Task: estimate the r²SCAN+rVV10 result for Hf2Te5 (P21/m).
Answer: V/N 30.4 A^3/atom

Q: What does HSEsol give for HgYbO2 (No. 13)?
A: The theoretical bandgap energy is 0.73 eV.

Task: estimate the r²SCAN+rVV10 result for CrRb2S2 (No. 71).
Answer: magnetic moment 0.00 μ_B/atom

Q: What does r²SCAN+rVV10 give for Ca38Mn7Bi15N15 (C2/m)?
A: The shear modulus of elasticity is 53.2 GPa and the E-modulus is 126 GPa.

Q: What does DFT (r2SCAN) give for ZnHfErSi2 (No. 59)?
A: The calculated density is 8.66 g cm⁻³, the E_compound − E_competing phases is 54 meV per atom and the Fermi-level density of states is 0.36 per eV per atom.

Task: estimate the DFT (r2SCAN) result for Bi4Zn3Ba3 (No. 8).
Answer: calculated density 7.06 g cm⁻³, E_compound − E_competing phases 62 meV per atom, atomisation energy per atom 2.63 eV per atom and Fermi-level density of states 0.09 per eV per atom

Q: What does r²SCAN+rVV10 give for Ge3Se4 (No. 6)?
A: The formation energy from the elements is -0.17 eV per atom.

Q: What does DFT (r2SCAN) give for CaBa4Ge (No. 129)?
A: The V/N is 50.6 A^3/atom.

Q: What does DFT (r2SCAN) give for Ba3FeWN5 (P-1)?
A: The calculated density is 6.48 g cm⁻³, the E_compound − E_competing phases is -30 meV per atom and the atomisation energy per atom is 5.24 eV per atom.

Q: What does DFT (r2SCAN) give for Al2Os (No. 139)?
A: The calculated density is 9.82 g cm⁻³, the E_compound − E_competing phases is -89 meV per atom and the atomisation energy per atom is 5.72 eV per atom.

Q: What does DFT (r2SCAN) give for Pd13Co2Th5 (No. 12)?
A: The shear modulus of elasticity is 55 GPa and the E-modulus is 147 GPa.

Task: estimate the DFT (r2SCAN) result for MoTi3C4 (No. 166).
Answer: V/N 10.2 A^3/atom

Task: estimate the DFT (r2SCAN) result for Hf2B (P63/mmc).
Answer: magnetic moment 0.00 μ_B/atom

Task: estimate the r²SCAN+rVV10 result for SbO(PO4) (C2/c).
Answer: V/N 12.3 A^3/atom
When SbO(PO4) (C2/c) is measured, the volume is 12.35 Å³/atom (diffraction).

Task: estimate the DFT (r2SCAN) result for Zn2NiMnHfGe4 (No. 63).
Answer: formation energy from the elements -0.23 eV per atom

Q: What does DFT (r2SCAN) give for PbTi8HfSi2C6 (No. 160)?
A: The shear modulus of elasticity is 125.8 GPa and the E-modulus is 305 GPa.